Simulation summary

According to MACE-MPA-0+D3(BJ) (machine-learned potential), wurtzite-stannite MgCu2SiS4 (-0.75% biaxial strain in the (100) plane) has a volume of 18.2 Å³/atom. Experiment gives unstrained MgCu2SiS4 (Pmn21) a volume of 18.83 Å³/atom (293 K, diffraction).